Simulation summary

[DFT-PBEsol] Mn2Zr2CSi2 (I4/mmm): elastic stiffness c44 = 84.74 GPa, Poisson's ratio νH in the Hill approximation = 0.244, speed of sound (longitudinal, polycrystalline) = 7.469 km/s, transverse sound velocity vt of the polycrystalline aggregate = 4.348 km/s, θD^el = 601.8 K
[DFT (r2SCAN)] brookite titanium dioxide, +1.5% uniaxial strain parallel to [100]: electron band mass = 1.28 mₑ [measured: unstrained TiO2 (anatase, I41/amd): electron mass 1 m_e (single crystal)]
[optB88-vdW] T′-lanthanum cuprate (I4/mmm), (100) biaxial strain, ε∥ = +1.6%, ε⊥ = 0: N(E) within ~0.2 eV of EF = 0.160 states/eV per atom
[SG4] scandium indium yttrium antimonide (Sc4InY2Sb7) (R-3m), P = 4.5 GPa: calculated band gap Eg = 0.00 eV
[DFT-PBEsol] Pb3STe2 (Immm): volume per atom = 30.8 Å^3/atom
[DFT (LDA)] ordered Rb0.5K0.5Br0.5I0.5 (P4/mmm): bulk modulus = 17 GPa
[PET-OMat-S (machine-learned potential)] ZnTe (P63mc): volume per atom = 29.6 Å^3/atom [measured: ZnTe (F-43m): volume 28.22 Å³/atom (diffraction)]
[DFT (r2SCAN)] α-B (R-3m), +0.8% biaxial strain in the (11-20) plane: direction-averaged hole mass mh (harmonic mean) = 0.278 mₑ, energy relative to the unstrained structure = 1.531 meV per atom, avg. in-plane stress (+ = tension) = 4.399 GPa [measured: unstrained B (β-rhombohedral, R-3m): hole mass 1.8 m_e]
[PBEsol+DMFT] potassium manganese fluoride (KMn2F7) (Cmmm): calculated band gap Eg = 2.34 eV
[DFT (r2SCAN)] manganese platinum telluride (MnPtTe) (R3m): unit-cell parameter a = 4.462 Å, cell length c = 10.95 Å, volumetric mass density = 9.968 g/cm3, average distance from each atom to its closest neighbor = 2.724 Å, minimum first-shell distance around Pt = 2.721 Å, longest Pt bond length in the first coordination shell = 2.744 Å
[OFR2] wurtzite indium phosphide, applied [0001]–[1-100] shear of +0.75%: direction-averaged hole mass mh (harmonic mean) = 0.177 mₑ, energy relative to the unstrained structure = 0.126 meV per atom, shearing stress (τ) = 0.198 GPa [measured: InP (P63mc): hole mass 0.81 m_e (nanostructure, along c, magneto-photoluminescence up to 29 T)]
[DFT-PBEsol] tungsten hafnium oxide (WHfO4) (P4/nbm): volumetric mass density = 11.59 g/cm3, average distance from each atom to its closest neighbor = 2.130 Å, unit-cell parameter a = 5.008 Å, cell length c = 4.870 Å, mean Hf-site bond distance (CN = 4) = 2.167 Å